Task: estimate the DFT-PBEsol result for Rh2CdHg3 in Cmmm (-3% uniaxial strain along [010]).
Answer: volume 17.3 Å³ per atom

Task: estimate the DFT-HSE06 result for Al$_{7}$CuBa$_{2}$ in P$\bar{4}$m2, #115 (remark: doubtful).
Answer: density of states within about 0.2 eV of the Fermi level 0.308 states/eV per atom

Task: estimate the MACE-MPA-0+D3(BJ) (machine-learned potential) result for Ca2Sc2O5 in P4/mmm (remark: without LO-TO splitting).
Answer: top optical phonon 777 cm⁻¹

Task: estimate the DFT-r2SCAN result for Al$_{4}$CuNi$_{3}$ in P4/mmm, #123.
Answer: lowest optical phonon at the zone centre (negative if imaginary) 116.3 cm⁻¹

Q: What does r2SCAN+rVV10 give for AuNiTi$_{4}$ in P4/mmm, #123?
A: The energy of formation is -0.34 eV per atom.

Q: What does DFT-r2SCAN give for Ag2ZnSn in Cmmm?
A: The density of states within about 0.2 eV of the Fermi level is 0.307 states/eV per atom.

Task: estimate the DFT-r2SCAN result for GaAgSc$_{2}$ in Fm$\bar{3}$m, #225.
Answer: density of states within about 0.2 eV of the Fermi level 0.631 states/eV per atom and mean Fermi velocity 3.229 10⁵ m/s

Q: What does MACE-MPA-0 (machine-learned potential) give for YOsH6 in R-3m (remark: doubtful: it relaxed to a cell whose proportions differ from the given one's by over 8%)?
A: The energy of formation is -0.25 eV per atom.

Q: What does DFT-PBEsol give for Lu$_{3}$MgO in Pm$\bar{3}$m, #221 (+2% (111) biaxial strain)?
A: The density of states within about 0.2 eV of the Fermi level is 0.546 states/eV per atom, the energy relative to the unstrained cell is 8.477 meV/atom and the mean in-plane stress, positive in tension is 3.321 GPa.

Task: estimate the DFT-HSE06 result for Ni$_{4}$Ti in I4/m, #87.
Answer: volume 11.3 Å³ per atom

Task: estimate the optB88-vdW result for InNaH$_{4}$ in Cmcm, #63.
Answer: hole mass (harmonic mean over directions) 1.009 m_e

Q: What does DFT-PBEsol give for Zn$_{2}$TaMg in Fm$\bar{3}$m, #225?
A: The energy of formation is 0.22 eV per atom.

Task: estimate the DFT-HSE06 result for GaIr$_{2}$Sc in Fm$\bar{3}$m, #225.
Answer: energy of formation -1.01 eV per atom

Q: What does PET-OMAD-S+D3(BJ) (machine-learned potential) give for Pt$_{3}$HfS$_{3}$Se$_{5}$ in Pm, #6 (remark: doubtful: it relaxed to a cell whose proportions differ from the given one's by over 8%; without LO-TO splitting)?
A: The top optical phonon is 362 cm⁻¹.

Task: estimate the DFT-HSE06 result for AlIn$_{4}$P$_{4}$Sb in Imm2, #44 (+1.5% [010] uniaxial strain).
Answer: lattice constant a 4.196 Å, lattice constant b 4.261 Å, lattice constant c 29.46 Å, density 4.614 g/cm³, mean distance to the nearest neighbour 2.546 Å and shortest distance from P to its first shell of neighbours 2.429 Å

Q: What does DFT-r2SCAN give for CaSiN2 in I-42d (remark: without LO-TO splitting)?
A: The top optical phonon is 925 cm⁻¹.

Task: estimate the LAK result for RhTiAs in F$\bar{4}$3m, #216.
Answer: calculated band gap 1.09 eV

Q: What does DFT-PBEsol give for Al$_{2}$CuAuTe$_{4}$ in I$\bar{4}$2m, #121?
A: The volume is 28.1 Å³ per atom.

Task: estimate the BEEF-vdW result for AgMnSe2 in I-42d (remark: not the ground state).
Answer: volume 25.8 Å³ per atom

Q: What does DFT-r2SCAN give for In3Al2NSb4 in R3m?
A: The density is 5.221 g/cm³, the mean distance to the nearest neighbour is 2.516 Å, the lattice constant a is 4.325 Å, the lattice constant c is 52.98 Å and the mean distance from the Sb site to its 4 nearest neighbours is 2.729 Å.

Task: estimate the MACE-MPA-0 (machine-learned potential) result for CdZnBe$_{2}$Se$_{4}$ in Pm, #6.
Answer: energy of formation -0.69 eV per atom

Task: estimate the HSE06+D3(BJ) result for HfCl$_{3}$Br in Pmn2$_{1}$, #31.
Answer: volume 32.4 Å³ per atom

Task: estimate the DFT-PBEsol result for SnKO$_{3}$ in P4mm, #99.
Answer: lowest optical phonon at the zone centre (negative if imaginary) 101.9 cm⁻¹

Task: estimate the DFT-HSE06 result for silicon(IV) oxide in P2$_{1}$, #4.
Answer: calculated smallest direct gap 7.428 eV
In experiments on SiO2 (P42/mnm), the optical gap is 8.75 eV (single crystal, 290 K, optical absorption threshold).

Task: estimate the PET-OMat-S (machine-learned potential) result for NiScSrAs$_{2}$ in I$\bar{4}$m2, #119.
Answer: energy of formation -0.91 eV per atom

Q: What does MACE-MPA-0 (machine-learned potential) give for AlMn$_{2}$Sc$_{2}$ in Immm, #71?
A: The lowest optical phonon at the zone centre (negative if imaginary) is 106.2 cm⁻¹.

Q: What does DFT-PBEsol give for Ti$_{2}$SnO in Cmmm, #65?
A: The lowest optical phonon at the zone centre (negative if imaginary) is 95.23 cm⁻¹.

Task: estimate the TM result for BePb2SSe2 in P-3m1.
Answer: energy of formation -0.39 eV per atom

Task: estimate the r2SCAN+SOC result for SnSc$_{4}$C$_{2}$Sb in P$\bar{6}$m2, #187.
Answer: volume 18.1 Å³ per atom

Task: estimate the mTASK result for ZrMo2S8 in C2/m.
Answer: density of states within about 0.4 eV of the Fermi level 0.097 states/eV per atom

Q: What does DFT-r2SCAN give for SnSi$_{7}$C$_{2}$Ge$_{6}$ in Imm2, #44?
A: The energy of formation is 0.35 eV per atom.

Task: estimate the r2SCAN+D3(BJ) result for GdFClI in R3m, #160.
Answer: bulk modulus 31 GPa